{"compound": "Ca₆Y₂O", "space_group": "Fm3̄m", "method": "DFT (PBEsol)", "lowest ω_opt(Γ) (< 0 if imaginary) [1/cm]": 49.12}
{"compound": "In2AlP2As", "space_group": "I4/mmm", "method": "PET-OMAD-S (machine-learned potential)", "lowest ω_opt(Γ) (< 0 if imaginary) [1/cm]": 40.60}
{"compound": "mercury(I) fluoride", "space_group": "I4/mmm", "method": "DFT (LDA)", "lowest ω_opt(Γ) (< 0 if imaginary) [1/cm]": 43.83}
{"compound": "KNaAl₂Ge₂", "space_group": "P4mm", "system": "at 4 GPa", "method": "PET-OMAD-S (machine-learned potential)", "lowest ω_opt(Γ) (< 0 if imaginary) [1/cm]": 94.67}
{"compound": "Cd₃Zn₃S₂Se₄", "space_group": "Pm", "method": "Stillinger-Weber (force field)", "lowest ω_opt(Γ) (< 0 if imaginary) [1/cm]": 62.84}
{"compound": "KGdSeS", "space_group": "P2/m", "method": "DFT (r2SCAN)", "lowest ω_opt(Γ) (< 0 if imaginary) [1/cm]": 67.02}
{"compound": "SrRhO₃", "space_group": "P6₃/mmc", "method": "DFT (PBEsol)", "lowest ω_opt(Γ) (< 0 if imaginary) [1/cm]": -65.57, "reflectivity at 589 nm [%]": 19.70, "n(589 nm)": 2.588, "extinction coefficient k at 589 nm": 0.133, "n(193 nm)": 1.675}
{"compound": "FeNi₄Cu₂", "space_group": "C2/m", "method": "PET-OMat-S (machine-learned potential)", "lowest ω_opt(Γ) (< 0 if imaginary) [1/cm]": 120.3}
{"compound": "K₃SiBr₇", "space_group": "P4/mbm", "method": "SevenNet-l3i5 (machine-learned potential)", "lowest ω_opt(Γ) (< 0 if imaginary) [1/cm]": -34.15}
{"compound": "Hf3NbC2N2", "space_group": "R-3m", "method": "PET-OMat-S (machine-learned potential)", "lowest ω_opt(Γ) (< 0 if imaginary) [1/cm]": 88.61}
{"compound": "SnGeSc4S8", "space_group": "R3m", "method": "PET-MAD-S 1.6 (machine-learned potential)", "lowest ω_opt(Γ) (< 0 if imaginary) [1/cm]": 70.37}
{"compound": "IrCo₂Ni₈", "space_group": "C2/m", "method": "PET-OMat-S (machine-learned potential)", "lowest ω_opt(Γ) (< 0 if imaginary) [1/cm]": 127.6}
{"compound": "wurtzite lithium bromide", "system": "at 1.5 GPa", "method": "DFT (PBEsol)", "lowest ω_opt(Γ) (< 0 if imaginary) [1/cm]": 37.45, "average electronic part of the relative permittivity": 2.933, "long-wavelength index of refraction (isotropic average)": 1.713, "optical anisotropy Δn (ne − no)": 0.015, "lab value": "LiBr (Fm-3m) at ambient pressure: electronic permittivity = 3.16 (293 K), refractive index = 1.784 (at 589.3 nm)"}
{"compound": "PdNi6", "space_group": "R-3m", "method": "MACE-MPA-0 (machine-learned potential)", "lowest ω_opt(Γ) (< 0 if imaginary) [1/cm]": 60.97}
{"compound": "KLiTlAs", "space_group": "R3m", "method": "PET-OMAD-S (machine-learned potential)", "lowest ω_opt(Γ) (< 0 if imaginary) [1/cm]": 76.51}
{"compound": "BaPbO₂", "space_group": "P4/mmm", "method": "hybrid DFT (HSE06)", "lowest ω_opt(Γ) (< 0 if imaginary) [1/cm]": -272.2}
{"compound": "NiCu3Al", "space_group": "I4mm", "method": "DFT (PBEsol)", "lowest ω_opt(Γ) (< 0 if imaginary) [1/cm]": 148.5}
{"compound": "AgNi₂InSb", "space_group": "P3m1", "method": "PET-OMat-S (machine-learned potential)", "lowest ω_opt(Γ) (< 0 if imaginary) [1/cm]": 81.52}
{"compound": "LaCuGe", "space_group": "P6̄m2", "system": "-0.75% biaxial strain in the (0001) plane", "method": "DFT (r2SCAN)", "lowest ω_opt(Γ) (< 0 if imaginary) [1/cm]": 105.0}
{"compound": "Li₃AgAl₄O₈", "space_group": "R3̄m", "method": "r2SCAN+D4", "lowest ω_opt(Γ) (< 0 if imaginary) [1/cm]": -121.6, "average electronic part of the relative permittivity": 3.274, "long-wavelength index of refraction (isotropic average)": 1.810, "optical anisotropy Δn (ne − no)": 0.000}
{"compound": "CsLi₃S₂", "space_group": "P4̄m2", "method": "DFT (PBEsol)", "lowest ω_opt(Γ) (< 0 if imaginary) [1/cm]": -177.5}
{"compound": "V₃Ta₂Al", "space_group": "P4/mmm", "method": "DFT (PBEsol)", "lowest ω_opt(Γ) (< 0 if imaginary) [1/cm]": 90.85}
{"compound": "Au₂GaSn₂", "space_group": "Cmc2₁", "method": "MACE-MPA-0 (machine-learned potential)", "lowest ω_opt(Γ) (< 0 if imaginary) [1/cm]": 26.21}
{"compound": "BaSBr", "space_group": "C2/m", "method": "DFT (PBEsol)", "lowest ω_opt(Γ) (< 0 if imaginary) [1/cm]": 20.13, "average electronic part of the relative permittivity": 4.249, "long-wavelength index of refraction (isotropic average)": 2.061}